Computed values

Formula, Space group, Functional, Result, expt.
α-iron, -, DFT (PBE), elastic constant C12 148.5 GPa; elastic constant C44 97.63 GPa; largest spin moment on one atom 2.201 μB; Poisson's ratio (Hill average) 0.311; longitudinal speed of sound in a polycrystal 6.083 km/s; transverse speed of sound in a polycrystal 3.185 km/s, "C12 = 141 GPa (α, bcc, single crystal, 298 K), C44 = 116 GPa (α, 298 K), ordered moment = 2.18 μB (for Fe, net of 3d and 4s parts, neutron diffraction), Poisson's ratio = 0.291 (treated as isotropic solid), longitudinal speed of sound = 5.85 km/s (polycrystal, 293 K), transverse speed of sound = 3220 m/s, or 3.22 km/s"
nickel, -, DFT (PBE), elastic constant C12 158.7 GPa; elastic constant C44 129.8 GPa; largest spin moment on one atom 0.627 μB; transverse speed of sound in a polycrystal 3.235 km/s; elastic Debye temperature 485.3 K, "C12 = 147.3 GPa (cubic, single crystal, 298 K), C44 = 124.2 GPa (single crystal, 298 K), ordered moment = 0.62 μB (for Ni, neutron scattering), transverse speed of sound = 3 km/s (approximate), Debye temperature = 450 K (low-temperature value)"
cobalt, Fm-3m, optB88-vdW, elastic constant C12 175.7 GPa; elastic constant C44 142.0 GPa; largest spin moment on one atom 1.613 μB, "C12 = 160 GPa (298 K), C44 = 92 GPa (298 K); Co (cubic close-packed (fcc), nanocrystalline, Fm-3m): ordered moment = 1.8 μB (film, 21.6 nm, for Co, 300 K, SQUID magnetometry)"